DFT results

r2SCAN+rVV10 run on Ba₂LuIrO₆ in Fm3̄m, neutral oxygen vacancy defect, 30-atom cell finished: D(E) averaged from about 0.4 eV below to about 0.4 eV above EF = 0.285 states/eV per atom, spin polarisation near the Fermi level = -86.87 %, net magnetic moment of the simulation cell (spin only) = 6 μ_B, maximum site-projected spin moment = 1.096 μ_B
HSE06 run on Ta3W3Mo in Cm, neutral Ta vacancy (site 1 of 3), 28-atom cell finished: D(E) averaged from about 0.4 eV below to about 0.4 eV above EF = 0.554 states/eV per atom
r2SCAN run on Zr₄CrZn₃ in P4/mmm finished: heat of formation = -0.16 eV per atom
HISS run on Y₇Pd₂S₂ in Imm2, (010) face, 7.4 Å film finished: D(E) averaged from about 0.2 eV below to about 0.2 eV above EF = 0.939 states/eV per atom
r2SCAN run on TaRh in P2/m, (001) face, 4.5 Å film finished: surface formation energy = 2.24 J/m^2
HISS run on Mg2Cd2HgS5 in Cm, (010) surface, 6.1 Å film finished: ionisation energy = 6.89 eV
PBEsol run on WCo₃ in I4/mmm, (100) face, 3.6 Å film finished: net spin moment = 0.45 μB per atom
HISS run on Ta3Nb4Rh in P4/mmm, (110) surface, 4.6 Å film finished: calculated E_gap = 0.00 eV
r2SCAN+D3(BJ) run on Au2AlGaS4 in I222 finished: electron effective mass m* = 0.36 m₀
LDA run on Sr₂Ca₂Si₃GeN₄ in Pm (remark: doubtful: it includes the strain energy of another functional's geometry) finished: formation energy referenced to the P21/m phases of SrCaGe₂N₂ and SrCaSi₂N₂ = 6.112 meV per atom
rigid-ion Morse (force field) run on CaO in P6₃/mmc, (101̄0) face, 10.3 Å film finished: surface formation energy = 0.69 J/m^2 [measured: CaO (Fm-3m): mean surface energy 1.31 J/m² (298 K, surface enthalpy)]
LDA run on Sn₃ZnO₄ in Amm2, freestanding sheet, 3 layers finished: electron effective mass m* = 0.48 m₀
r2SCAN run on MgLu3Rh3Cu2 in Amm2 finished: heat of formation = -0.60 eV per atom
r2SCAN run on Ba₂Si₃O₈ in P2₁/c finished: cell volume per atom = 15.7 Å³ per atom [measured: volume 15.64 Å³/atom (diffraction)]
HSE06 run on W₂MoCrN₄ in P6̄m2, neutral nitrogen vacancy defect (next to 3 Cr and 3 W), 32-atom cell, from the pure elements (remark: doubtful: it includes the strain energy of another functional's geometry) finished: formation energy E_f = 0.27 eV
PBEsol run on 15R-ZnS, substitutional niobium impurity at the zinc site (site 4 of 5), 6.67% Nb (remark: doubtful: the moment doesn't fit the electron count, so bands are partly filled on this k-mesh) finished: net magnetic moment of the simulation cell (spin only) = 1.501 μ_B, maximum site-projected spin moment = 0.927 μ_B
rev-vdW-DF2 run on TaWS₂Se₂ in P3m1, neutral sulfur antisite on the selenium site (next to 3 W), 24-atom cell, from the pure elements finished: formation energy E_f = -0.56 eV
PBEsol run on MgYIn in P31m, substitutional cadmium impurity at the magnesium site, 1 in 9 finished: D(E) averaged from about 0.4 eV below to about 0.4 eV above EF = 0.342 states/eV per atom
HSE06 run on Rb2PdI6 in I4/m, neutral I vacancy (5-fold site), 36-atom cell, from the pure elements (remark: doubtful: it includes the strain energy of another functional's geometry) finished: formation energy E_f = 0.39 eV
HSE06 run on Zr5CuSb3 in P63/mcm, neutral Zr-on-Cu antisite, 36-atom cell finished: D(E) averaged from about 0.4 eV below to about 0.4 eV above EF = 0.520 states/eV per atom
CHGNet 0.3.0 (machine-learned potential) run on CsCo₂S₂ in I4/mmm, (101) face, 7.1 Å film finished: surface formation energy = 0.20 J/m^2
PBEsol run on ordered Hf₀.₇₅Ti₀.₂₅As in P3m1, (112̄0) face, 3.7 Å film finished: average nearest-neighbor distance ⟨dNN⟩ = 2.566 Å, geometric slab thickness excluding atomic radii = 2.630 Å, minimum distance between any two atoms = 2.497 Å
LDA run on SrRh₂As₂ in I4/mmm, (101) face, 19.1 Å film finished: calculated E_gap = 0.00 eV
r2SCAN run on Ru₂CoNiAl₄ in I4/mmm, (100) face, 4.2 Å film finished: E_vac − EF = 4.82 eV
r2SCAN run on SrLa₇ in Immm, (100) face, 5.5 Å film (remark: doubtful) finished: D(E) averaged from about 0.2 eV below to about 0.2 eV above EF = 1.472 states/eV per atom
r2SCAN run on Ba2Bi2O2Te3 in C2/m, (010) surface, 8.7 Å film finished: calculated minimum vertical band gap = 1.336 eV
PBEsol run on Ti₅Ge₃N in P6₃/mcm, neutral nitrogen vacancy defect, 36-atom cell, from the pure elements finished: formation energy E_f = 2.94 eV
optB88-vdW run on Pd₉CuZn₂ in P4/mmm finished: D(E) averaged from about 0.4 eV below to about 0.4 eV above EF = 0.842 states/eV per atom
r2SCAN+SOC run on Ta₂AlC MAX phase in P6₃/mmc, (101̄0) face, 13.3 Å film (remark: doubtful: it includes the strain energy of another functional's geometry) finished: surface formation energy = 3.16 J/m^2
LDA run on AuBi₂Sb in R3̄m, (112̄0) face, 10.7 Å film (remark: doubtful: it includes the strain energy of another functional's geometry) finished: surface formation energy = 0.68 J/m^2
SCAN+rVV10 run on Mg₃BN₃ in P4/mmm, (110) face, 6.5 Å film finished: ionisation energy = 4.06 eV
PBEsol run on SrIrCuZn in R3m, neutral copper antisite on the zinc site, 32-atom cell finished: D(E) averaged from about 0.4 eV below to about 0.4 eV above EF = 0.474 states/eV per atom